Computed values

- Mg2Na2AsP (#115): GGA-PBEsol harmonic average of the effective mass of holes over crystal directions 0.283 m_0
- Al2Mn6ScGe4 (#187), (10-11)-layered antiferromagnetic order: TASK mean density of states in a window of roughly ±0.4 eV centred on E_F 0.539 states/eV per atom, largest atomic spin magnetic moment 3.008 μB
- RbPbBi (P63mc), +3% biaxial strain in the (11-20) plane, other dimensions held: PET-OMAD-S (machine-learned potential) E_strained − E_unstrained 7.507 meV/atom, average in-plane stress (tensile positive) 0.950 GPa
- InSnBa2 (#8): PET-MAD-S 1.6 (machine-learned potential) arithmetic mean of the Voigt and Reuss shear moduli 10.04 GPa, Young's modulus (Voigt–Reuss–Hill average) 25.65 GPa, Voigt-Reuss-Hill Poisson ratio ν_VRH 0.277, polycrystalline P-wave velocity 2.661 km s⁻¹, transverse sound velocity v_t of the polycrystalline aggregate 1.478 km s⁻¹, elastic Debye temperature θ_D 136.9 K
- Sn4SSe2Te (#123): GGA-PBEsol bulk modulus B 54 GPa
- HfWO4 (#198): GGA-PBEsol enthalpy of formation -2.19 eV/atom
- Sn4AuPt2 (#166): optB88-vdW (remark: doubtful: it includes the strain energy of another functional's geometry) enthalpy of formation -0.39 eV/atom
- manganese germanium nitride (#166): r²SCAN (remark: not the ground state) magnetization M 0.00 μB/atom
- Mn4LaCaAs4 (#123): SevenNet-0 (machine-learned potential) arithmetic mean of the Voigt and Reuss shear moduli 17.38 GPa, Young's modulus (Voigt–Reuss–Hill average) 46.72 GPa, elastic stiffness coefficient c11 73.55 GPa, elastic stiffness coefficient c12 25.85 GPa, elastic stiffness coefficient c13 47.45 GPa, elastic stiffness coefficient c33 64.57 GPa
- zirconium disulfide (#194): r²SCAN+D3(BJ) density 3.804 g/cc, ⟨d_NN⟩ 2.582 Å, length of lattice vector a 3.562 Å, unit-cell edge length c 12.34 Å, ⟨d⟩ from the Zr site to its 6 NNs 2.582 Å [expt.: ZrS2 (hexagonal, P-3m1): density = 3.87 g/cm³]
- Ga2AsBi (I-42d), at 3 GPa: HSE (remark: doubtful: the k-mesh, or the interpolation on it, may be too coarse) atomic volume 25.6 Å^3/atom
- Ni3RuCu3Mo (#39): HSE (remark: doubtful: it includes the strain energy of another functional's geometry) enthalpy of formation 0.27 eV/atom
- indium bismuthide (#129), (100) plane strained biaxially by -1.2%: r²SCAN average in-plane stress (tensile positive) -0.445 GPa
- β-tin selenide (#63), at 0.5 GPa: r²SCAN+rVV10 d_max from Se to its first coordination shell 2.996 Å, dilatation ΔV/V -1.354 %
- potassium fluoride (#225): GGA-PBEsol atomic volume 18.6 Å^3/atom [expt.: volume = 19.11 Å³/atom (diffraction)]
- CdMg5Fe (#40): GAM (remark: not the ground state) magnetization M 0.32 μB/atom